Computed values

- Bi2Ti2O7 (space group Fd-3m): HSE06 calculated E_g^dir 3.92 eV, ρ 7.63 g/cm³, formation energy with respect to competing phases 60 meV atom⁻¹; vs observed: band gap = 3.0 eV
- rhombohedral Sc₂WB₆ (space group R-3m): r2SCAN 300 K resistivity of 8-nm-wide square nanowires calculated with the r²SCAN functional 47.9 μΩ·cm
- tetragonal LiScF₄ (space group I4₁/a): r2SCAN ρ 3.42 g/cm³, formation energy with respect to competing phases -9 meV atom⁻¹, E_coh 5.42 eV per atom
- tetragonal LaIrC₂ (space group P4₁): r2SCAN+rVV10 ρ 9.77 g/cm³, E_coh 7.23 eV per atom, D(E_F) 0.156 per eV per atom
- ZnAuSCl (space group Pmc21): HSEsol high-frequency dielectric constant 4.17, lowest Γ-point optical vibrational wavenumber 46 cm⁻¹, highest optical phonon frequency for q → 0 including the nonanalytic term 396 cm⁻¹
- Hf2Zr6Re (space group R-3), no spin: r2SCAN ρ 9.18 g/cm³, E_coh 6.09 eV per atom, D(E_F) 1.224 per eV per atom
- IrP2 (space group C2/c): r2SCAN bulk elastic modulus 208 GPa
- cubic Pt₂Sn₃Sb (space group Pn-3m): r2SCAN shear modulus of elasticity 12 GPa, modulus of elasticity in tension 35 GPa
- orthorhombic Bi₃NbO₇ (space group C222₁), wavelength: 193: HSE06 real part of the complex refractive index at 193 nm from HSE06 bands 2.62, HSE06 birefringence at 193 nm 0.144
- tetragonal La₄Nb₄W₅O₂₇ (space group P4/mmm), wavelength: 633, thickness: 10: r2SCAN red–green coordinate a* 11, CIELAB b* 38, CIELAB chroma 40, integrated solar absorptance A_sol of an optically flat surface 56 %, visible light transmittance of a film 10 nm thick 82 %, width of the spectral range with hyperbolic behavior 0.00 eV
- monoclinic Sb₃AsO₆ (space group P2₁): r2SCAN+rVV10 formation energy -1.40 eV per atom
- CsNa2Ge2Cl7 (space group Fmm2): r2SCAN shear modulus of elasticity 8 GPa, modulus of elasticity in tension 21 GPa
- Be2GeSiN4 (space group I-4): HSE06 300 K lattice thermal conductivity (LTC) along a from the Peierls–Boltzmann equation using HSE06 92.21 W/mK, κ_L along b at 300 K (BTE, HSE06) 92.21 W/mK, lattice thermal conductivity along the c axis at 300 K (BTE, HSE06) 112.39 W/mK, Λ at κ_cum/κ_L = 0.5 (HSE06 phonon BTE, 300 K) 257.5 nm, mean lattice contribution to the thermal conductivity at 300 K with all elements monoisotopic (Boltzmann equation, HSE06) 115.45 W/mK, four-phonon scattering fraction for heat-carrying phonons at 300 K (BTE, HSE06) 1.2 %
- HBO2 (space group Cc), (010) surface: r2SCAN valence band maximum below the vacuum level 7.84 eV
- Mg7Ga3 (space group P63mc): r2SCAN bulk elastic modulus 44 GPa
- orthorhombic SiS₂: HSE06+D3 formation energy -0.74 eV per atom; vs observed: formation enthalpy = -250 kJ/mol, or -0.88 eV/atom (298 K, thermochemical tables)
- orthorhombic BeGeN₂ (space group Pna2₁): r2SCAN+rVV10 ρ 4.98 g/cm³, formation energy with respect to competing phases -172 meV atom⁻¹, E_coh 5.21 eV per atom
- Mg2In4Ge2AsP7 (space group Cm), bands: hse06, direction: fastest, kelvin: 300, field: 100, length: 50: ensemble Monte Carlo (on r2SCAN's valleys corrected by HSE06) maximum electron drift velocity 1.68 10⁷ cm/s, field strength at which the electron drift velocity rises to 90% of its maximum 10 kV/cm, electric field at peak electron drift velocity 15 kV/cm, relative decrease in electron velocity between the peak-velocity field and twice that field 27 %, v_drift (electrons, F = 100 kV/cm) 0.77 10⁷ cm/s, mean electron energy ⟨E⟩ (F = 100 kV/cm) 0.389 eV
- LiNiRhSb (space group P4/nmm): PBEsol net spin moment 0.00 μ_B/atom
- tetragonal Li₂Ca₄SbAsO₂ (space group P4/mmm): r2SCAN+rVV10 formation energy -1.97 eV per atom
- Cs2(NO3)(N3) (space group Pmc21): r2SCAN+rVV10 formation energy -0.74 eV per atom
- monoclinic Li₂VO₃ (space group C2/m): r2SCAN+U shear modulus of elasticity 77 GPa, modulus of elasticity in tension 189 GPa
- 2H-CuScO₂: r2SCAN, Reuss's bound at 300 K r2SCAN-calculated K_Reuss at 300 K 139.4 GPa
- trigonal Be₇SnTe₈ (space group P3m1), temperature: 300: Boltzmann equation in r2SCAN+rVV10 orientation-averaged phonon thermal conductivity at 300 K from r²SCAN Boltzmann transport calculations 11.52 W/mK, lattice thermal conductivity along the least conductive direction at 300 K (dispersion-corrected r2SCAN) 2.64 W/mK, maximum-to-minimum directional phonon thermal conductivity ratio at 300 K from vdW-corrected r²SCAN 6.1, mode-averaged phonon linewidth normalized by frequency at 300 K in r2SCAN with van der Waals corrections 0.5 %, Wigner coherence term as a fraction of the total lattice thermal conductivity at 300 K (r2SCAN, Boltzmann transport) 2.00 %
- monoclinic Sr₃Bi₄O₉ (space group Cc): HSE06 calculated E_g^dir 3.80 eV, calculated band gap with SOC 3.28 eV, ρ 7.73 g/cm³, formation energy with respect to competing phases 102 meV atom⁻¹
- Fe2IrH6 (space group P21/c): r2SCAN ρ 7.43 g/cm³, formation energy with respect to competing phases 202 meV atom⁻¹, E_coh 3.24 eV per atom, D(E_F) 0.04 per eV per atom
- Tb12CuAl3 (space group Im-3m): r2SCAN volume per atom 26.6 Å³ per atom
- (2 1 1) cubic ordered CsHg₀.₅Cd₀.₅Br₃ surface (space group Fm-3m): r2SCAN (remark: perhaps lowered by a distortion) E_surf 0.12 J/m2
- monoclinic Ca₂HfTaO₆ (space group P2₁/c): r2SCAN √⟨v_F²⟩ 1.77 10⁵ m/s, unscreened plasma frequency along a 0.82 eV, ω_p,b 1.09 eV, c-axis plasma frequency 1.01 eV
- rhombohedral TlLaO₂ (space group R-3m): r2SCANh volume per atom 19.2 Å³ per atom
- LiZnInAsP (space group Pmm2): HSE06 HSE06 hole DOS mass 0.40 m₀, electron density-of-states effective mass (HSE06) 0.09 m₀, hole Fermi surface complexity factor (HSE06) 1.5, smallest principal hole effective mass (HSE06) 0.14 m₀, largest eigenvalue of the HSE06 hole effective mass tensor 1.83 m₀, minimum vertical separation between the two highest valence bands near the VBM (HSE06) 0.06 eV
- Fe2AlGe2 (space group P3m1): r2SCAN+rVV10 blueshift of the highest-frequency Raman-active mode under 1% linear compression 16.3 cm⁻¹